First-principles data

HSE06 gives KLiZrS3 (space group Cmcm) a computed band gap of 2.2 eV.
G0W0 with the Bethe-Salpeter equation (from r²SCAN) gives triclinic Hf7O16Zr (space group P1, #1) a computed optical gap by G0W0 and the Bethe-Salpeter equation of 5.63 eV and a computed binding energy of the exciton that the optical gap counts of 0.75 eV.
r2SCAN gives a (110)-oriented surface of chalcopyrite-type N2NaP a surface energy of 1.6 J/m².
r2SCAN predicts that zircon-type cerium(IV) silicate has a bulk modulus of 168 GPa, a shear modulus of 62 GPa and a Young's modulus of 165 GPa. Experiment gives CeSiO4 (I41/amd) a bulk modulus of 171 GPa (zircon, powder, 300 K, high-pressure synchrotron XRD).
HSE06 predicts that cubic F6NaRb2Sc (space group Fm-3m, #225) has a computed band gap of 9.4 eV.
r²SCAN+rVV10 gives rhombohedral O9Te4 (space group R-3, #148) a volume of 14 Å³ per atom. In experiments on O9Te4 (R-3), the volume is 13.97 Å³/atom (diffraction).
r2SCAN predicts that GaAsO4 (space group C2221) has a density of 3.90 g/cm³, an energy above competing phases of 13 meV/atom and a cohesive energy of 4.48 eV/atom. Measurements on GaAsO4 (hexagonal, P3121) find a density of 4.2 g/cm³.
derived from diffusion Monte Carlo on cohesion (with LDA's fixed nodes) and from the RPA on formation and cohesion (on r²SCAN's orbitals) gives cubic Ba2O6SeSr (space group Fm-3m, #225) a shortfall of the RPA's cohesive energy of 0.05 eV per atom.